Calculated properties

Task: estimate the HSE06+D3 result for 6H-ZnBa<sub>3</sub>Sb<sub>2</sub>O<sub>9</sub>.
Answer: ΔE<sub>f</sub> -2.28 eV atom⁻¹

Q: What does r2SCANh give for Ag<sub>3</sub>Ba<sub>4</sub>Ge<sub>20</sub> [No. 223]?
A: The ΔE<sub>f</sub> is -0.29 eV atom⁻¹.

Q: What does OFR2 give for AgCd2GaS4 [Pmn21]?
A: The ΔE<sub>f</sub> is -0.63 eV atom⁻¹.

Task: estimate the BLYP result for AlCl3 [C2/m] (remark: it relaxed far from the starting structure).
Answer: ΔE<sub>f</sub> -1.60 eV atom⁻¹
In the lab, AlCl3 (C2/m) shows a formation enthalpy of -704.3 kJ/mol, or -1.825 eV/atom (298.15 K, evaluated thermochemical table).